First-principles data

In experiments on MnInO3 (P63cm), the ordered moment is 3.25 μB (for Mn, at 1.5 K, by neutron diffraction, on a powder). Calculations on MnInO3 (P63/mmc) with r2SCAN (remark: the magnetic order is undecided) yield a maximum atomic magnetic moment μ_max of 3.13 μ_B and a magnetisation μ_0M of 0.00 T.

With r2SCAN, we obtain for rhombohedral Zr2Co17 (R-3m) a maximum atomic magnetic moment μ_max of 1.92 μ_B, a magnetisation μ_0M of 1.40 T, an abs((N_↑ − N_↓)/(N_↑ + N_↓)) at E_F of 52 % and a magnetic energy difference ΔE = E_other − E_FM (lowest-energy other order) of 182 meV per magnetic atom.

With r2SCAN, we obtain for tetragonal TiFePt2 (I4/mmm) a maximum atomic magnetic moment μ_max of 3.04 μ_B, a magnetisation μ_0M of 0.54 T, an abs((N_↑ − N_↓)/(N_↑ + N_↓)) at E_F of 19 % and a magnetic energy difference ΔE = E_other − E_FM (lowest-energy other order) of 105 meV per magnetic atom.

With r2SCAN+U, we obtain for rhombohedral Ni7(TeO3)6Cl2 (R-3) a maximum atomic magnetic moment μ_max of 1.70 μ_B, a magnetisation μ_0M of 0.00 T and a magnetic energy difference ΔE = E_other − E_FM (lowest-energy other order) of -2 meV per magnetic atom.